formula & symmetry & system & theory & remark & result & lab value \\
\hline
tetragonal Pb₆SnSe₇ & I4/mmm, tetragonal & -2% [001] uniaxial strain & PBE & - & cell volume per atom 29.3 Å3/atom & - \\
cubic SrVO3 & Pm-3m & -0.5% biaxial strain in the (110) plane & LDA & doubtful & net magnetization 0.05 Bohr magnetons per atom & - \\
rhombohedral AlNi & R-3m, rhombohedral & ε_biax = +4.5% in the (0001) plane, all other strains zero & PBEsol & without LO-TO splitting & highest phonon wavenumber at q = 0 (without LO–TO splitting) 313 cm⁻¹ & - \\
monoclinic SnPtS₂Se₂ & Pm, monoclinic & external pressure of 8 GPa & PBE+D3(BJ) & - & lowest zone-center optical phonon frequency (negative if imaginary) 99.78 cm⁻¹ & - \\
tetragonal ordered Zr₀.₂₅Ti₀.₇₅Se₂ & P-4m2, tetragonal & ε_biax = +2% in the (100) plane, all other strains zero & GFN1-xTB (tight binding) & - & E_strain 5.230 meV per atom; mean in-plane stress σ∥ (positive = tensile) 1.844 GPa & - \\
cubic rubidium tin bromide (RbSnBr₃) & Pm-3m, cubic & under biaxial strain of +1% in the (111) plane & PBE0 & - & calculated energy band gap 2.12 eV & - \\
trigonal ordered In₀.₅Al₀.₅N & P3m1, trigonal & under biaxial strain of -0.5% in the (0001) plane & PBEsol & - & calculated energy band gap 0.91 eV & In0.5Al0.5N (alloy, wurtzite, P63mc): optical gap 2.56 eV (film, sputtered on sapphire, degenerate n-type 10^20-10^21 cm-3, Burstein-Moss shifted) \\
orthorhombic SnGeTiSiO₈ & Imm2, orthorhombic & - & SevenNet-l3i5 (machine-learned potential) & - & G_Hill 115.2 GPa; E_Hill 293.0 GPa; νH 0.272; longitudinal sound velocity vl (polycrystalline) 8.281 km s⁻¹; polycrystalline shear wave velocity 4.637 km s⁻¹; θD from elastic constants 708.3 K & - \\
hexagonal hafnium nitride (HfN) & P6₃/mmc, hexagonal & - & PET-MAD-S 1.6 (machine-learned potential) & - & cell volume per atom 11.5 Å3/atom & HfN (Fm-3m): volume 11.53 Å³/atom (diffraction) \\
hexagonal ordered Si₀.₅Ge₀.₅ & P-6m2, hexagonal & external pressure of 2 GPa & PBE & - & unit cell dimension a 3.918 Å; cell length c 12.95 Å; mass per unit volume 3.884 g/cc; avg. NN distance rNN 2.402 Å; shortest center-to-vertex distance in the Si coordination polyhedron 2.375 Å; first-shell Si bond distance (max.) 2.421 Å & - \\
cubic tetranickel nitride (Ni₄N) & Pm-3m, cubic & - & SCAN & - & net magnetization 0.39 Bohr magnetons per atom & - \\
monoclinic HfGeSi₄N₈ & Pm, monoclinic & - & PBEsol & - & shortest center-to-vertex distance in the Hf coordination polyhedron 1.946 Å; first-shell Hf bond distance (max.) 2.020 Å & - \\
hexagonal close-packed ruthenium & - & ε_biax = +2.25% in the (0001) plane, all other strains zero & GFN1-xTB (tight binding) & - & E_strain 22.00 meV per atom; mean in-plane stress σ∥ (positive = tensile) 9.756 GPa & - \\
cubic perovskite strontium hafnate & - & - & LDA+SOC & - & calculated lowest direct band-gap energy E_dir 3.617 eV & SrHfO3 (Pnma): band gap 6.1 eV (film, spectroscopic ellipsometry) \\
hexagonal Hf₃In₂Ga₃ & P-6m2, hexagonal & - & PET-OMat-S (machine-learned potential) & - & C44 40.47 GPa & - \\
tetragonal PdCoSi₄ & P4/mmm, tetragonal & - & PBEsol & - & DOS within ~0.2 eV of EF 0.205 states/eV per atom & - \\